Calculated properties

VO₂ (vanadium dioxide) [P4/nmm] by r²SCAN → average volume per atom 10.4 Å^3/atom [experimental value: VO2 (P21/c): volume = 9.84 Å³/atom (diffraction)]